r2SCAN meta-GGA predicts that La2MnRh4As3 [P-4m2] has a Rh 4d electron count per atom (filled states) of 8.3, a DOS-weighted average of E − EF over occupied Rh 4d states of -2.95 eV, an As 4s electron count per atom (filled states) of 1.5, a DOS-weighted average of E − EF over occupied As 4s states of -12.02 eV, an As 4p electron count per atom (filled states) of 3.5 and a DOS-weighted average of E − EF over occupied As 4p states of -4.34 eV. r2SCAN meta-GGA predicts that Sc4RhPt2Zn [R-3m] has a shear modulus of 52.1 GPa, a Young's modulus (Y) of 138 GPa, a Poisson ratio of 0.32, a density of 8.73 g/cm^3, a bulk modulus of 131 GPa and an A^U of 0.04. r2SCAN meta-GGA predicts that CoNi2ZnN [P4/mmm] has an Im ε_inter at ħω = 3 eV of 10 and an Im ε_inter at ħω = 5 eV of 13. r2SCAN meta-GGA gives SrRhIrGe2 [I-4m2] a ΔHf of -0.79 eV per atom. r2SCAN+U gives Ca2MnTaO6 [P-1] an average electron effective mass of 1.30 m_e. r2SCAN+U predicts that cobalt metaphosphate [C2/c] has an electron DOS mass mde of 13 m_e, an effective density of states in the conduction band at 300 K of 1.1e+21 per cm³, an energy difference from the first conduction band to the next with the same spin of 0.07 eV, a ΔE from CBM to opposite-spin CBM of 0.11 eV, a hole DOS mass mdh of 12 m_e and a Nv at 300 K of 1.1e+21 per cm³. r2SCAN+rVV10 gives Sr2CuO2ICl [I4mm] a net magnetic moment μ of 0.00 μB/atom. r2SCAN meta-GGA predicts that PbCd2UO6 [R-3] has a Pb 6s electron count per atom (filled states) of 1.9, a band center ε_6s − E_VBM of occupied Pb states of -5.53 eV, a Pb 6p electron count per atom (filled states) of 0.9, a band center ε_6p − E_VBM of occupied Pb states of -3.39 eV, a Cd 4d electron count per atom (filled states) of 9.9 and a band center ε_4d − E_VBM of occupied Cd states of -7.17 eV. r2SCAN meta-GGA gives TiMnRh4Zn2 [P4/mmm] a bulk modulus K of 198 GPa. r2SCAN+rVV10 predicts that CaSn4Se5 [Immm] has an EFG Vzz (Ca) of 0.32 ×10²¹ V/m², a ηQ(Ca) of 0.61, a magnitude of CQ(Ca) of 0.312 MHz and a Ca NQR frequency ν_NQR (highest line) of 0.064 MHz. r2SCAN meta-GGA predicts that Na3NpV2S6 [C2/m] has a spin splitting between the valence band edges of 1.27 eV and an energy separation between the spin-up and spin-down conduction band minima of 1.09 eV. r2SCAN meta-GGA gives Ti6MnIn2 [P-62m] a ⟨q_Bader⟩(Ti) of 0.87 e, a ⟨q_Bader⟩(Mn) of -2.22 e and a ⟨q_Bader⟩(In) of -1.49 e. r2SCAN meta-GGA predicts that the 119Sn Mössbauer spectrum of Ba4CaSn3O12 [Im-3m] has an isomeric shift of Sn referred to CaSnO3 or SnO2 of 0.17 mm/s, a tin quadrupole splitting Δ of 1.52 mm/s, an EFG Vzz (Sn) of -18.3 ×10²¹ V/m² and a ηQ(Sn) of 0.00. r2SCAN meta-GGA gives Ca8Ga2Al [Immm] a magnetic polarization J of 0.019 T and an electron spin polarisation at εF of 36 %. r2SCAN meta-GGA predicts that Ca4RhAu3 [R-3m] has a N(EF) of 0.51 per eV per atom. r2SCAN+U gives La2Cu2O5 [P-1] a V/N of 13.0 Å³/atom. Measurements on La2Cu2O5 (Pbam) find a volume of 12.52 Å³/atom (296 K, diffraction).